Crystal & Symmetry & System & Method & Remark & Result & measured \\
\hline
MgSr₃Ba₄Si₄ & Pm & - & DFT-HSE06 & - & unit-cell parameter a 8.472 Å; unit-cell edge length b 5.093 Å; unit-cell parameter c 9.478 Å; calculated density 3.854 g/cm^3; average nearest-neighbor distance ⟨dNN⟩ 3.207 Å; β (conventional cell) 91.67 deg & - \\
Al₂Cu₂IrAg & Fmm2 & at the lattice parameters of RuIrCu₂Al₂ & DFT-HSE06 & - & calculated electronic band gap 0.00 eV & - \\
AgTbLa₂ & Imm2 & - & MACE-MPA-0 (machine-learned potential) & not the ground state & minimum optical phonon frequency ω_min at the Γ point (imaginary modes negative) 12.14 cm-1 & - \\
Na₂CsAsSe₄ & I-42m & - & DFT-PBEsol & doubtful & εs 8.4 & - \\
Pd₉CoMn₂ & I4/mmm & ordered, space group I4/mmm, 67% unlike pairs & SevenNet-0 (machine-learned potential) & - & ΔEf -0.12 eV atom⁻¹ & - \\
In₃Ni₂ & P-3m1 & uniaxially strained by -0.75% along [11-20] & DFT-r2SCAN & - & near-Fermi-level density of states (DOS, window half-width ≈ 0.2 eV) 0.313 states/eV per atom; strain energy per atom 0.365 meV/atom; stress along the uniaxial loading direction (positive for tension) -0.937 GPa & - \\
InSc₂P & R-3m & - & DFT-r2SCAN & - & ΔEf -1.07 eV atom⁻¹ & - \\
PtCo₃ & I4/mmm & uniaxially strained by -1.5% along [001] & MEAM (force field) & - & strain energy per atom 1.353 meV/atom; stress along the uniaxial loading direction (positive for tension) -2.282 GPa & - \\
ZrTi₅CrN₇ & R3m & - & SevenNet-l3i5 (machine-learned potential) & - & ΔEf -1.53 eV atom⁻¹ & - \\
Pd₂Ag₂Ba₂Sb₃ & I-4m2 & - & vdW-DF2 & - & near-Fermi-level density of states (DOS, window half-width ≈ 0.2 eV) 0.217 states/eV per atom & - \\
TiHf₃S₄Se₄ & P-3m1 & (0001) in-plane biaxial strain of +1.5% & rev-vdW-DF2 & - & calculated electronic band gap 0.00 eV & - \\
C₆H₄BClF₃NO₂ & C2/c & - & SevenNet-0+D3(BJ) (machine-learned potential) & - & mean atomic volume 11.4 Å³/atom & volume 12.17 Å³/atom (120 K, diffraction) \\
Ga₂NbZr₃C₂ & P-3m1 & ordered, space group P-3m1, 17% unlike pairs & DFT-r2SCAN & - & ΔEf -0.81 eV atom⁻¹ & - \\
Mo₂V₅Ti & I4/mmm & - & MACE-MPA-0 (machine-learned potential) & - & elastic stiffness c44 13.50 GPa; Poisson's ratio from the Hill-averaged bulk and shear moduli 0.425; vL (polycrystal) 5.633 km/s; aggregate shear-wave velocity VS 2.029 km/s; Debye temperature derived from elastic moduli 282.5 K & - \\
Ge3Si5C8 & P3m1 & - & DFT (LDA) & - & near-Fermi-level density of states (DOS, window half-width ≈ 0.4 eV) 0.214 states/eV per atom & - \\
Au₄Cu₅Hf & C2/m & - & AM05 & - & near-Fermi-level density of states (DOS, window half-width ≈ 0.2 eV) 0.330 states/eV per atom & - \\